Simulation summary

crystal  symmetry  case  experiment  theory  index of refraction at 589 nm (excitons included)
Sr2Sc2O5  P4/mmm  -  -  HSE06+BSE  2.070
CsNaBr₂  P4/nmm  +0.75% biaxial strain parallel to (001)  -  HSE06+BSE  1.827
BaSiO3  P212121  at 3 GPa  BaSiO3 (P212121) at ambient pressure: refractive index 1.67  HSE06+BSE  1.796
KHBr₂  I4/mcm  -  -  G0W0+BSE  1.772
cubic ZrO₂  Fm3̄m  -  refractive index 2.17 (cubic)  HSE06+BSE  2.431
BaCa₂MgSi₂O₈  P3̄m1  -  -  HSE06+BSE  1.873
InOBr  Pmmn  lattice parameters set to TlOBr values  -  G0W0+BSE  2.131
ZnZrO₃  R3c  -  -  HSE06+BSE  2.223
okayamalite (Ca₂B₂SiO₇)  -  +2% [100] uniaxial strain  -  G0W0+BSE  1.761
Ge2SnO4  C2/m  -  -  HSE06+BSE  2.644
BeTe  F4̄3m  -  refractive index 2.65 (at 589 nm)  HSE06+BSE  3.016
LuAlH₆  R3̄m  at 4 gigapascals  -  HSE06+BSE  2.779
TlPb₂F₅  I4/mmm  -  -  HSE06+BSE  2.155
Cd₂Al₂SiGeO₈F₂  C2  -  -  HSE06+BSE  1.873
β-PbO  -  -  refractive index 2.61 (mineral optics)  HSE06+BSE  2.839
niningerite (MgS)  -  -  refractive index 2.271 (B1, at 589 nm)  G0W0+BSE  2.481
orthorhombic AgCNS  -  +3% equibiaxial strain in (001), other strain components zero  -  HSE06+BSE  2.103
kyanite (Al2SiO5)  P-1  -3.6% biaxial strain in the (100) plane  unstrained Al2SiO5 (kyanite, P-1): refractive index 1.723 (single crystal, at 589 nm, mean of the principal indices)  HSE06+BSE  1.747
orthorhombic YAlO₃  -  -0.5% biaxial strain parallel to (001)  unstrained YAlO3 (Pnma): refractive index 1.97 (mean index)  HSE06+BSE  2.030
SrHfO3  Cmcm  -  -  HSE06+BSE  1.804
H₄Hg₂As₂BrCl  Pmm2  -  -  HSE06+BSE  2.503
H₄GeNCl₃  R3  lattice parameters set to H₄SnNCl₃ values  -  HSE06+BSE  2.052
HfO₂  P4₂/nmc  -  HfO2 (phase not stated): refractive index 1.95 (infrared)  HSE06+BSE  2.299
ZnCN₂  R3̄m  uniaxial ε_[11̄00] = +2%, ε⊥ = 0  -  HSE06+BSE  2.224
elpasolite Cs₂AgSbCl₆  -  -  -  G0W0+BSE  2.247
InAlO3  R3c  -  -  G0W0+BSE  1.970
BaAl₂O₄  P6₃22  +1.2% biaxial strain parallel to (0001)  unstrained BaAl2O4 (P63): refractive index 1.683 (at 589 nm)  HSE06+BSE  1.788
La3Ga5SnO14  P321  -1% biaxial strain in the (0001) plane  -  HSE06+BSE  1.986
CN  Pnnm  at 8 gigapascals  CN (Pbca): refractive index 1.462 (film, at 670 nm, 100 K, two-laser interferometry)  HSE06+BSE  2.285
paraelectric LiTaO₃  -  shear strain of +6.75% between the [0001] and [11̄00] directions  unstrained LiTaO3 (R3c): refractive index 2.176 (single crystal, n0)  G0W0+BSE  2.409
Hg3GeO4  P1  -  -  HSE06+BSE  2.731
MgLa2SiO6  R-3  -2.4% biaxial strain in the (0001) plane  -  HSE06+BSE  2.148